First-principles data

At the r2SCAN meta-GGA level, Ti2ZnO in Cmcm shows a Ti 3d orbital occupancy per atom of 2.9, a barycentre of the filled part of the Ti 3d band referenced to the Fermi energy of -2.02 eV, a Zn 3d orbital occupancy per atom of 9.9, a barycentre of the filled part of the Zn 3d band referenced to the Fermi energy of -7.36 eV, an O 2p orbital occupancy per atom of 4.9 and a barycentre of the filled part of the O 2p band referenced to the Fermi energy of -7.61 eV.
At the r2SCAN meta-GGA level, NiPt3 in Imm2 shows an incompressibility of 237 GPa.
At the HSE06 hybrid DFT level, Zn$_2$(O$_2$)F$_4$ in Cm shows a highest O on-site moment magnitude within atom-centered spheres of 0.57 Bohr magnetons.
According to r²SCAN+U+rVV10, K$_2$BaMnBr$_6$ in P2$_1$/c has an EFG tensor eigenvalue V$_{zz}$ for K of -1.08 ×10²¹ V/m², a quadrupole asymmetry parameter for potassium of 0.58, a K quadrupolar coupling magnitude of 1.57 MHz, a highest ν$_{NQR}$(K) of 0.829 MHz, an EFG tensor eigenvalue V$_{zz}$ for Ba of 1.23 ×10²¹ V/m² and a quadrupole asymmetry parameter for barium of 0.96.
At the r2SCAN meta-GGA level, Mg$_3$Pd$_2$Al in Fd$\bar{3}$m shows a Fermi-level density of states of 0.40 per eV per atom.
According to r2SCAN meta-GGA, TaPd$_6$Au in P4/mmm has a heat of formation of -0.36 eV atom⁻¹.
At the r2SCAN meta-GGA level, LaNiIr in C2/m shows a La 5d orbital occupancy per atom of 2.3, a barycentre of the filled part of the La 5d band referenced to the Fermi energy of -2.73 eV, a La 4f orbital occupancy per atom of 0.2, a barycentre of the filled part of the La 4f band referenced to the Fermi energy of -1.89 eV, a Ni 3d orbital occupancy per atom of 8.8 and a barycentre of the filled part of the Ni 3d band referenced to the Fermi energy of -1.85 eV.
At the r2SCAN meta-GGA level, TiTaCr in Imma shows an EFG tensor eigenvalue V$_{zz}$ for Ti of 2.16 ×10²¹ V/m², a quadrupole asymmetry parameter for titanium of 0.59, a Ti quadrupolar coupling magnitude of 12.9 MHz, a highest ν$_{NQR}$(Ti) of 2.66 MHz, an EFG tensor eigenvalue V$_{zz}$ for Ta of -12.7 ×10²¹ V/m² and a quadrupole asymmetry parameter for tantalum of 0.48.
At the r²SCAN+rVV10 level, cesium tetrabromocuprate(II) in P4/mmm shows a heat of formation of -1.34 eV atom⁻¹.
At the r2SCAN meta-GGA level, ScVC$_2$ in P6$_3$/mmc shows an EFG tensor eigenvalue V$_{zz}$ for Sc of -0.34 ×10²¹ V/m², a quadrupole asymmetry parameter for scandium of 0.00, a Sc quadrupolar coupling magnitude of 1.81 MHz, a highest ν$_{NQR}$(Sc) of 0.388 MHz, an EFG tensor eigenvalue V$_{zz}$ for V of -4.89 ×10²¹ V/m² and a quadrupole asymmetry parameter for vanadium of 0.00.
At the r2SCAN meta-GGA level, La$_3$Pt$_2$Ga$_9$ in Immm shows a mean ε2 over 800–2500 nm (interband only, no Drude term) of 38.
According to r²SCAN + spin-orbit coupling, FePTe in P2$_1$/c has a spin splitting ΔE$_{VB}$ of 0.00 meV, a VB spin-splitting coefficient α of 0.00 eV Å, a spin-orbit-induced spin splitting in the conduction band of 0.00 meV and a conduction band spin splitting parameter α$_c$ of 0.00 eV Å.
According to r²SCAN+rVV10, lanthanum diantimonide in P2$_1$/c has a heat of formation of -1.04 eV atom⁻¹. Measurements on LaSb2 (Cmce) find a formation enthalpy of -276 kJ/mol, or -0.954 eV/atom (300 K, direct-reaction isoperibol calorimetry).
At the r2SCAN meta-GGA level, Y2RhIrIn4 in Amm2 shows an incompressibility of 100 GPa.
At the r2SCAN meta-GGA level, RhPd2Ag in R-3m shows a volume per atom of 15.2 Å³ per atom.
At the r2SCAN meta-GGA level, ErNiGe2 in Cmcm shows a stiffness matrix element C$_{44}$ of 62.1 GPa, a stiffness matrix element C$_{55}$ of 51.6 GPa and a stiffness matrix element C$_{66}$ of 41.5 GPa.
At the HSE06 hybrid DFT level, TiCrRhGa in F$\bar{4}$3m shows a theoretical E$_g$ (one spin channel) of 1.47 eV.
According to r2SCAN meta-GGA, CaMgAl3 in I-4m2 has an average Bader charge of Ca of 1.37 e, an average Bader charge of Mg of 1.45 e and an average Bader charge of Al of -0.94 e.
According to r2SCAN meta-GGA, Sc$_4$HfCu$_5$ in P4/mmm has a reflectance at a wavelength of 450 nm of 30 %, a reflectance at a wavelength of 550 nm of 40 %, a reflectance at a wavelength of 633 nm of 47 % and a reflectance at a wavelength of 650 nm of 48 %.
According to r2SCAN meta-GGA, Ti9C2O4 in P-3c1 has a ħω_p (intraband, unscreened) of 2.53 eV, a ħω of the lowest plasmon of 14.14 eV, an opaque-surface solar absorptance α$_{sol}$ of 45 %, a visible transmittance T$_{vis}$ at a film thickness of 10 nm of 26 %, a spectral extent of optical hyperbolicity of 0.00 eV and a mean ε2 over 800–2500 nm (interband only, no Drude term) of 34.
At the r²SCAN+U+rVV10 level, MnB$_2$I$_8$ in C2/m shows an electron m* at 20° relative to [101] of 1.0 m_0, an electron effective mass along b of 1.2 m_0 and an electron m* at 15° relative to [10$\bar{1}$] of 1.8 m_0.
At the r²SCAN+rVV10 level, C$_{10}$H$_{12}$INO$_6$S in P1 shows a theoretical smallest direct band-gap energy E$_g$,dir of 3.80 eV and a theoretical band gap with SOC of 3.78 eV.
According to r2SCAN meta-GGA, SrBi$_3$CuS$_6$ in Pmc2$_1$ has an EFG tensor eigenvalue V$_{zz}$ for Sr of 2.66 ×10²¹ V/m², a quadrupole asymmetry parameter for strontium of 0.60, a Sr quadrupolar coupling magnitude of 19.6 MHz, a highest ν$_{NQR}$(Sr) of 3.17 MHz, an EFG tensor eigenvalue V$_{zz}$ for Cu of 4.38 ×10²¹ V/m² and a quadrupole asymmetry parameter for copper of 0.06.
According to r2SCAN meta-GGA, Ta2VRh in Ama2 has a mean Bader basin volume V$_{Bader}$ of Ta of 15.6 Å3, a mean Bader basin volume V$_{Bader}$ of V of 11.3 Å3 and a mean Bader basin volume V$_{Bader}$ of Rh of 20.7 Å3.